First-principles data

IrSi (Pnma, No. 62), (201) surface, outer planes as cut: Ir/IrSi/IrSi/Ir at depths of 0.0/0.2/1.2/1.5 Å, axes: 5.6 × 3.3 × 6.3 Å / RPBE//rev-vdW-DF2 (remark: not checked against measurements) / work function: 4.47 eV [expt.: IrSi (Pnma): work function = 5.08 eV (photoemission in UHV)]
NiAl (Pm3̄m, No. 221), (2 1̄ 1) face, unreconstructed, vicinal to Al-ended (100), lowest-energy edge termination in PBEsol at midway chemical potentials, whose least coordinated atom is Al with 6 neighbours, stoichiometric / RPBE on rescaled PBEsol geometries (remark: not checked against measurements) / work function: 3.97 eV
TiSi (Pnma, No. 62), (001) surface, outer planes as cut: Ti/Si/Si/Ti at depths of 0.0/0.1/1.1/1.2 Å, axes: 6.5 × 3.6 × 5.0 Å / r2SCAN+rVV10//rev-vdW-DF2 (remark: not checked against measurements) / work function: 4.08 eV
W(110) with Ag in a quarter of its top layer / RPBE (remark: the added element's arrangement is assumed) / work function: 4.68 eV
PtAl₂ (Fm3̄m, No. 225), (221) surface, outer planes as cut: Pt/Al2/Pt/Al2 at depths of 0.0/0.5/1.0/1.5 Å / RPBE//rev-vdW-DF2 (remark: not checked against measurements) / work function: 4.21 eV
pseudomorphic ruthenium monolayer on tantalum (110) / DFT (PBEsol) (remark: the clean slab's structure differs between functionals; the added element's arrangement is assumed) / work function: 4.49 eV
NiSi (Pnma, No. 62), (100) surface, MnP-type structure, axes b < a < c, 15.3 Å slab, cut between atomic planes 0.87 Å apart, with Ni outermost on one side and Si on the other, reconstructed in a cell of 5.56 × 6.69 Å / r2SCAN meta-GGA (remark: r2SCAN probably overstates the clean faces' magnetism) / work function (on the side cut with Ni outermost): 4.84 eV / work function (on the side cut with Si outermost): 4.74 eV
NiSi₂, (021) surface, fluorite structure, unreconstructed, terrace ending in a whole Si-Ni-Si layer, vicinal to (111), second lowest-energy edge termination in PBEsol at midway chemical potentials, whose least coordinated atom is Ni with 4 neighbours, with 1 fewer Si atom per period than the crystal and its terraces would have / r2SCAN+rVV10 on rescaled PBEsol geometries (remark: not checked against measurements) / work function: 4.54 eV
Rh(111) with Ta in a quarter of its top layer / DFT (PBEsol) (remark: the added element's arrangement is assumed) / work function: 5.16 eV
Ni₂Si (Pnma, No. 62), (111) surface, outer planes as cut: Ni/Si/Si/Ni2 at depths of 0.0/0.6/0.8/1.0 Å, axes: 5.0 × 3.7 × 7.0 Å / rev-vdW-DF2 (remark: not checked against measurements) / work function: 4.87 eV [expt.: Ni2Si (Pnma): work function = 4.94 eV]
PtSi (Pnma, No. 62), (111) surface, outer planes as cut: Si/Pt/Si/Si at depths of 0.0/0.3/0.4/0.5 Å, axes: 5.7 × 3.6 × 6.0 Å / optB88-vdW//rev-vdW-DF2 (remark: not checked against measurements) / work function: 5.01 eV [expt.: PtSi (Pnma): work function = 5.4 eV (300 K)]
MoSi₂, (1 1 1̄) face, C11b structure, unreconstructed, vicinal to (110), third lowest-energy edge termination in PBEsol at midway chemical potentials, whose least coordinated atom is Mo with 5 neighbours, with 1 fewer Si atom per period than the crystal and its terraces would have / DFT (PBEsol) (remark: not checked against measurements) / work function: 3.71 eV